{"formula": "tetragonal Ca2YZn3", "sg": "P4/mmm", "xc": "DFT-r2SCAN", "elastic constant (C11) [GPa]": 67.9, "elastic constant (C12) [GPa]": 33.5, "elastic constant (C13) [GPa]": 31.6, "elastic constant (C33) [GPa]": 68.7, "elastic constant (C44) [GPa]": 37.9, "elastic constant (C66) [GPa]": 39.5}
{"formula": "cubic Na2LiMnH6", "sg": "Fm-3m", "xc": "DFT-r2SCAN", "nearest neighbours (Mn–H) [Å]": 1.65, "nearest neighbours (Li–H) [Å]": 1.94, "nearest neighbours (Na–H) [Å]": 2.54}
{"formula": "tetragonal Fe2CuGa", "sg": "P4/mmm", "xc": "DFT-r2SCAN", "net magnetic moment [μB per atom]": 1.27, "experiment": "Fe2CuGa (F-43m): saturation moment per atom 0.9 μB (polycrystal, 5 K, SQUID magnetometry at 5 T)"}
{"formula": "triclinic Co3Mn3Sb2O16", "sg": "P1", "xc": "r²SCAN+U", "energy above hull [meV/atom]": 85, "density [g/cm³]": 5.53, "formation energy with spin-orbit coupling [eV/atom]": -1.468}
{"formula": "tetragonal SrMg6Ga2", "sg": "P4/mmm", "xc": "DFT-r2SCAN", "volume [Å³ per atom]": 23.5}
{"formula": "triclinic Co(C4H6N8)(N3)2", "sg": "P-1", "xc": "r²SCAN+rVV10", "energy above hull [meV/atom]": 369, "cohesive energy [eV/atom]": 4.46, "density [g/cm³]": 2.07}
{"formula": "ZnGaAlSe4", "sg": "I-4", "xc": "r²SCAN shifted to the HSE06 gap", "theoretical onset above band gap [eV]": 0.05, "onset of direct absorption at 10 per μm [eV]": 3.58, "direct absorption at 589 nm [per μm]": 0.00, "efficiency of an ideal solar cell 0.5 μm thick by direct absorption [%]": 7.1}
{"formula": "YP5O14", "sg": "C2/c", "xc": "DFT-r2SCAN", "hole mass (normal to the ab plane) [m_e]": 4.5, "hole mass (along a) [m_e]": 12, "hole mass (along b) [m_e]": 19}
{"formula": "monoclinic Rh4Ir2Pt3", "sg": "C2/m", "xc": "DFT-r2SCAN", "plasma frequency [eV]": 6.69, "rms Fermi velocity [×10⁵ m/s]": 4.29, "resistivity times mean free path [×10⁻¹⁶ Ω m²]": 5.12, "lowest plasma frequency [eV]": 6.22, "highest plasma frequency [eV]": 7.12, "resistivity times mean free path along best axis [×10⁻¹⁶ Ω m²]": 4.47}
{"formula": "tetragonal Pu4PS3", "sg": "I4/mmm", "xc": "DFT-HSE06", "theoretical band gap [eV]": 0.00}
{"formula": "hexagonal NaLiCO3", "sg": "P-6", "xc": "DFT-r2SCAN", "density [g/cm³]": 2.31}
{"formula": "orthorhombic CsPtNpO6", "sg": "Imma", "xc": "DFT-r2SCAN", "states at the Fermi level [per eV per atom]": 0.63}
{"formula": "monoclinic Zr2Rh3Cu4", "sg": "C2/m", "xc": "DFT-r2SCAN", "electrons per atom (filled shells, Zr 4d)": 3.1, "band centre from the Fermi level (filled shells, Zr 4d) [eV]": -2.95, "electrons per atom (filled shells, Rh 4d)": 8.4, "band centre from the Fermi level (filled shells, Rh 4d) [eV]": -2.62, "electrons per atom (filled shells, Cu 3d)": 9.7, "band centre from the Fermi level (filled shells, Cu 3d) [eV]": -2.99}
{"formula": "rhombohedral Y2N", "sg": "R-3m", "xc": "r²SCAN+rVV10", "states at the Fermi level per eV per atom of its element (Y 4d)": 0.47, "states at the Fermi level per eV per atom of its element (N 2p)": 0.023}
{"formula": "tetragonal PdAl2", "sg": "I4/mmm", "xc": "DFT-r2SCAN", "field gradient Vzz (Pd) [×10²¹ V/m²]": -4.27, "field gradient's asymmetry (Pd)": 0.00, "quadrupole coupling size (Pd) [MHz]": 68.1, "highest NQR line (Pd) [MHz]": 20.4, "field gradient Vzz (Al) [×10²¹ V/m²]": -1.62, "field gradient's asymmetry (Al)": 0.00}
{"formula": "orthorhombic CaIrGa3Al", "sg": "Pmma", "xc": "DFT-r2SCAN", "mean Bader charge (Ca) [e]": 1.36, "mean Bader charge (Ir) [e]": -2.64, "mean Bader charge (Ga) [e]": -0.18, "mean Bader charge (Al) [e]": 1.80}